According to r²SCAN+U, K₃Co₂F₇(100) surface [C2] (outermost layer F, subsurface K) has an on-site magnetic moment μ of the outermost Co atoms of 2.61 μB. According to r²SCAN with HSE06 band edges, a Cl dopant on an O site in Ga₄SiO₈ [C2/m] (4i site at (0.35, 0, 0.54), under the growth conditions most favorable for the defect) has a formation energy (charge +1, Fermi level at VBM) of -1.12 eV, a formation energy (charge 0, Fermi level at VBM) of 2.53 eV and a formation energy (charge -1, Fermi level at VBM) of 6.62 eV. At the r²SCAN with HSE06 band edges level, an O dopant on a Bi site in half-Heusler ScNiBi (remark: further charges may be stable) shows a number of unpaired electrons in the -2 charge state of 1 and a number of unpaired electrons in the -3 charge state of 0.00. According to DD-RSH-CAM, a Sn dopant on a Ga site in AgGaSiS₄ [I4̄] has a (0/+) defect level above the top of the valence band of 2.68 eV, a (0/+) defect level below the bottom of the conduction band of 1.60 eV, a (−/0) defect level above the top of the valence band of 2.69 eV and a (−/0) defect level below the bottom of the conduction band of 1.58 eV. According to r²SCAN+rVV10, Bi₆SnTe₁₀(0001) surface [R3̄m] (outermost layer Te, subsurface Bi, Te, Bi, Te, Te, Bi, Te and Sn) has an E_surf of 0.16 J m⁻². At the r²SCAN+rVV10 with HSE06 band edges level, a Li dopant on a Hg site in ordered Hg₀.₂₅Cd₀.₇₅Cl₂ [R3̄m] (chemical potentials set by the host's decomposition products) (remark: further charges may be stable) shows a formation energy (charge +1, Fermi level at VBM) of 1.85 eV, a formation energy (charge 0, Fermi level at VBM) of 1.30 eV and a formation energy (charge -1, Fermi level at VBM) of 2.50 eV. According to DFT-r2SCAN, a random solid solution of Zr₀.₂₆₇Ti₀.₇₃₃C [Fm3̄m] has a heat of mixing of 64.1 meV per atom, a solid-solution interaction parameter W of 0.655 eV per shared site, a volumetric mass density of 5.41 g cm⁻³ and a deviation from Vegard's law, (V − V_Vegard)/V_Vegard of 0.9 %. At the r²SCAN with HSE06 band edges level, F on O's site in K4Nb8SiO18(PO4)4 [P-4m2] (site 2g at 0 0.5 0.75, in the growth that favours it most) (remark: By its imaginary polar vibration the perfect crystal would distort at 0 K, and these numbers are for the undistorted form) shows an energy of defect formation with the Fermi level at the gap centre of -1.49 eV. According to DFT-HSE06, interstitial H in Ba₂SrSeO₆ [Fm3̄m] has a (−/+) defect level above the top of the valence band of 3.12 eV and a (−/+) defect level below the bottom of the conduction band of 1.45 eV. According to DFT-r2SCAN, Ag₂SeO₃ (silver selenite) [P2₁/c] has a cell volume per atom of 14.5 Å³ per atom. Experiment gives it a volume of 14.53 Å³/atom (diffraction). According to r²SCAN+rVV10, a random solid solution of Sb₁.₅Bi₀.₅S₃ [Pnma] has a cell volume per atom of 24.9 Å³ per atom. According to DFT-r2SCAN, a dilute Sb impurity in Sc₅Ge₃ [P6₃/mcm] (remark: it replaces Ge; with a chemical potential of -2.45 eV for the replaced atom) has an enthalpy of solution from the pure element of -2.50 eV. At the r²SCAN with HSE06 band edges level, a Sr monovacancy in Sr₃Ga₂O₆ [I4/mmm] (atomic position 4e: 0, 0, 0.18) (remark: further charges may be stable) shows a number of unpaired electrons in the -1 charge state of 1 and a number of unpaired electrons in the -2 charge state of 0.00. At the DFT-r2SCAN level, Hf₃GeO₈(110) surface [P4̄3m] (outermost layer HfGeO₄, subsurface 2 O, from the bulk band edges) shows a VBM depth below vacuum of 7.06 eV. According to DD-RSH-CAM, an O dopant on a P site in GeP₂ (germanium diphosphide) [Pbam] (Wyckoff site 4h, x = 0.05, y = 0.9, z = 0.5) (remark: further charges may be stable) has a (−/+) defect level above the top of the valence band of 0.97 eV and a (−/+) defect level below the bottom of the conduction band of 0.67 eV. According to DFT-HSE06, the (01-12) surface of BaCa6O(PO4)4 [R-3m] (ending in half a plane of BaO over 2 O, from the bulk band edges) has an electron affinity of -0.33 eV.